ZnCuLi4O4 (Pmm2, no. 25) by r²SCAN → lead of parallel spins over the best other order -2.5 meV per magnetic atom
Sn2Zr2Na3N5 (R3m, no. 160) by r²SCAN → density 5.11 g/cm³, cohesive energy 4.63 eV/atom
Fe2CuNaS4 (P21/m, no. 11) by r²SCAN → density 3.26 g/cm³, energy above competing phases 20 meV/atom, cohesive energy 3.97 eV/atom
GaAuHf (F-43m, no. 216) by HSE06 → volume 20.2 Å³ per atom
Re2Gd (P63/mmc, no. 194) by r²SCAN → formation energy -0.12 eV per atom
HfCuKS3 (Cmcm, no. 63) by r²SCAN → density 4.91 g/cm³, energy above competing phases -75 meV/atom, cohesive energy 4.82 eV/atom
potassium iodide (P-6m2, no. 187) by r²SCAN → formation energy -1.66 eV per atom; vs expt.: KI (Fm-3m): formation enthalpy = -330 kJ/mol (298 K, thermochemical table)
VHgAgO4 (Cmcm, no. 63) by r²SCAN → density 6.87 g/cm³, energy above competing phases 8 meV/atom, cohesive energy 4.20 eV/atom